tetragonal In2Co2Ir2FeMn [P-4m2, No. 115], P-4m2 atomic arrangement with 33% mixed pairs
functional: PBEsol+DMFT
calculated E_g: 0.0 eV

monoclinic BiIn2LaSe4 [P2/m, No. 10], +2.4% biaxial strain parallel to (010)
functional: AM05
energy at which optical absorption first reaches 10 per micrometre: 1.442 eV
R at 589 nm: 48.41 %
193 nm refractive index: 0.742
imaginary refractive index (193 nm): 1.591

monoclinic PtMo2NbTe8 [P2/m, No. 10]
functional: rev-vdW-DF2
ρ_calc: 7.893 g/cm³
mean nearest-neighbor separation: 2.749 Å
lattice parameter a: 6.326 Å
b: 3.653 Å
lattice parameter c: 13.66 Å
conventional-cell β: 90.16 deg

cubic Mg3BeS4 [P-43m, No. 215]
functional: DFT-LDA
CBM effective mass: 0.42 m_e

Lu3TiSn2N2 [P3m1]
functional: rev-vdW-DF2
DOS within ~0.2 eV of E_F: 0.428 states/eV per atom

monoclinic Ti3SrO7 [P21/m, No. 11], +2% strain along the [100] axis, no transverse cell relaxation
functional: GLLB-SC
calculated minimum vertical band gap: 4.684 eV

tetragonal Ga2Ca3O6 [I4/mmm, No. 139]
functional: evGW0@r²SCAN
remark: doubtful: the differences between the cells may be largely numerical noise or rounding
calculated minimum vertical band gap: 4.605 eV

CoIn2 [Fddd], at 7.5 GPa
functional: r2SCAN meta-GGA
largest Co–ligand distance in the first coordination shell: 2.693 Å
change in cell volume: -6.292 %

rhombohedral LuLa3Ba3O9 [R3, No. 146]
functional: SevenNet-l3i5 (machine-learned potential)
C44: 25.65 GPa
isotropic Poisson ratio (VRH): 0.326
polycrystalline longitudinal elastic wave velocity v_l: 4.697 km/s
aggregate shear-wave velocity V_S: 2.387 km/s
Debye temperature Θ_D from the average sound velocity: 297.1 K

monoclinic AlLiSiGeO6 [P2, No. 3], -0.5% biaxial strain parallel to (010)
functional: GW (G0W0@HSE06)
calculated E_g: 8.0 eV

wurtzite magnesium telluride
functional: r²SCAN+D3(BJ)
volume per atom: 33 Å3/atom
experiment: volume 33.00 Å³/atom (diffraction)

hexagonal InHf4C2Sb [P-6m2, No. 187]
functional: DFT (PBEsol)
formation enthalpy: -0.8 eV per atom

tetragonal VTiF6 [I4/mmm, No. 139]
functional: r2SCAN meta-GGA
remark: doubtful
hole conductivity effective mass (directional harmonic mean): 9.219 m_e

rhombohedral Ga6InSb7 [R3, No. 146]
functional: r²SCAN+SOC
remark: doubtful: the gap is so narrow that the bands may be crossed or inverted
calculated minimum vertical band gap: 0.095 eV

β-oxygen (O), -2% biaxial strain parallel to (0001)
functional: HSE06+D3
magnetization M: 1.0 μB/atom

tetragonal Al4Ag2PtRh [P4mm, No. 99]
functional: r2SCAN meta-GGA
DOS within ~0.2 eV of E_F: 0.319 states/eV per atom

tetragonal Pb2PtLaSi [I4mm, No. 107], under uniaxial strain of -1.2% in the [110] direction
functional: HSE06 hybrid DFT
calculated E_g: 0.0 eV

tetragonal Pb3NiBa [I4mm, No. 107]
functional: HSE06 hybrid DFT
C33: 81.72 GPa
C44: 21.75 GPa
isotropic Poisson ratio (VRH): 0.288
polycrystalline longitudinal elastic wave velocity v_l: 2.938 km/s
aggregate shear-wave velocity V_S: 1.603 km/s
Debye temperature Θ_D from the average sound velocity: 175.4 K

cubic Ag3V [Pm-3m, No. 221]
functional: DFT (PBEsol)
DOS within ~0.2 eV of E_F: 0.707 states/eV per atom
average band velocity magnitude at E_F: 3.557 10⁵ m/s
spin polarization around the Fermi energy: 30.94 %
maximum local spin moment: 2.467 Bohr magnetons

hexagonal IrCsS2 [P63/mmc, No. 194]
functional: WC
CBM effective mass: 0.38 m_e

orthorhombic Zn6SSe2Te3 [Aem2, No. 39]
functional: HSE06 hybrid DFT
formation enthalpy: -0.7 eV per atom

tetragonal AmOCl (americium(III) oxychloride) [P4/nmm, No. 129], under uniaxial strain of +0.75% in the [110] direction
functional: r2SCAN meta-GGA
remark: doubtful
DOS within ~0.2 eV of E_F: 0.678 states/eV per atom
spin polarization around the Fermi energy: 100 %

PtPdZnGa [P4mm]
functional: r2SCAN meta-GGA
Debye temperature Θ_D from the average sound velocity: 280.3 K

orthorhombic PtRhV2 [Cmmm, No. 65]
functional: TM
volume per atom: 14 Å3/atom